Computed values

crystal	space group	case	functional	computed band gap [eV]	measured
ordered Sn0.5Si0.5	P21	-	SCAN0	1.38	-
Sc2Co3Al	-	(10-10) surface slab, ~9 Å thick, indexed on the ordered crystal's axes	HSE12s	0.00	-
AgAuPdSn	P3m1	(11-20) surface plane, 7.7 Å slab	HSE06	0.00	-
Na2PtS2	Immm	(100) surface plane, 10.6 Å slab	LDA	0.00	-
Pb2SnS2Te	P-3m1	-	HSEsol	0.52	-
NiCl2 (nickelous chloride)	P63mc	-	r2SCAN+rVV10+SOC	2.14	NiCl2 (R-3m): band gap 4.7 eV (single crystal, 100 K, photoconductivity)
Pb2SnSeTe2	P3m1	-	HISS+SOC	0.21	-
La3Pt2NiIn3	P-62m	(10-10) surface plane, 19.7 Å slab	r2SCAN+rVV10	0.00	-